* CuMo3O10·H2O [Pnma, #62]: DFT-r2SCAN volume 12 Å³/atom
* NbCl4F [P-1, #2]: r2SCAN+rVV10 volume 26 Å³/atom; vs measured: volume 26.99 Å³/atom (diffraction)